Crystal  Symmetry  Theory  Lattice parameter along the a axis [angstrom]  Cell parameter along the b axis [angstrom]  Lattice parameter c [angstrom]  Mass density [g cm⁻³]  Mean nearest-neighbor separation [angstrom]  experimental value
Cs3AuGe4  Pmmn, No. 59  r2SCAN  7.255  13.16  6.160  5.006  2.968  a = 7.179, b = 12.993, c = 6.122 Å (on the paper's own axes)